When hexagonal tricobalt nitride ((11-20) plane strained biaxially by -2.25%) is calculated with r2SCAN meta-GGA, the computed band gap is 0.00 eV.

We ran HSE03 on thortveitite (scandium disilicate) and found that its computed band gap is 6.10 eV.

We ran HSE06 hybrid DFT on Hg<sub>3</sub>Pb<sub>2</sub>Te<sub>5</sub> in #119 and found that its computed band gap is 0.78 eV.

We ran AK13 on AgAl<sub>2</sub>KS<sub>4</sub> in #121 and found that its computed band gap is 3.53 eV.

When Hf<sub>2</sub>N<sub>2</sub>O in #139 is calculated with DD-r²SCANH, the computed band gap is 3.74 eV.

When Sc3As2S in P-3m1 is calculated with TM, the computed band gap is 0.00 eV.

We ran PBEsol+D3(BJ) on AlIn<sub>2</sub>Sb<sub>3</sub> in #44 (remark: doubtful: the gap is so narrow that the bands may be crossed or inverted) and found that its computed band gap is 0.12 eV.

We ran HSE06+D3(BJ) on InSbSe2Te in Cm and found that its computed band gap is 0.22 eV.

Experimentally, In2O3 (Ia-3) has a band gap of 2.95 eV (ceramic, diffuse reflectance). We ran HSE06 hybrid DFT on bixbyite indium(III) oxide in #206 and found that its computed band gap is 2.60 eV.

We ran WC on NaLiLaScTe4 in P2/m and found that its computed band gap is 0.91 eV.

We ran r²SCAN+D4 on orthorhombic Cs2AgAs in Cmcm and found that its computed band gap is 1.27 eV.

We ran HSE06+D3 on B2ClBr5 in Pm (at 2 GPa) and found that its computed band gap is 4.72 eV.